Crystal	Symmetry	measured	Method	Remark	Highest zone-center phonon frequency [cm-1]
cubic yttrium silver oxide (YAg7O12)	No. 204	-	SevenNet-l3i5 (machine-learned potential)	without LO-TO splitting	500
Al2SiSe	R-3m	-	HSE06	without LO-TO splitting	317
tetragonal intermetallic HfNb2Cu	No. 123	-	PET-OMat-S (machine-learned potential)	without LO-TO splitting	199
tetragonal intermetallic MnIr3Al2	No. 123	-	r2SCAN	not the ground state; without LO-TO splitting	416
cubic intermetallic SrTiIrAl	No. 216	-	vdW-DF-cx	without LO-TO splitting	282
orthorhombic CaGa2Se2Te2	No. 66	-	r2SCAN	without LO-TO splitting	268
Ba4Zn2Al	R-3m	-	PBEsol	without LO-TO splitting	169
orthorhombic intermetallic Rh5Al3	No. 65	-	MACE-MPA-0 (machine-learned potential)	without LO-TO splitting	336
Ti3Ni5Al4	Pmm2	-	MACE-MPA-0 (machine-learned potential)	doubtful: it relaxed to a cell whose proportions differ from the given one's by over 8%; without LO-TO splitting	405
cubic intermetallic Hf3Rh	No. 223	-	BLYP	without LO-TO splitting	199
hexagonal palladium sulfide	No. 194	PdS (tetragonal PdS, P42/m): highest zone-centre phonon = 400.1 cm⁻¹ (ceramic, 10 K, Raman scattering)	LDA	without LO-TO splitting	243
monoclinic intermetallic RuAu5	No. 12	-	PET-OMat-S (machine-learned potential)	without LO-TO splitting	173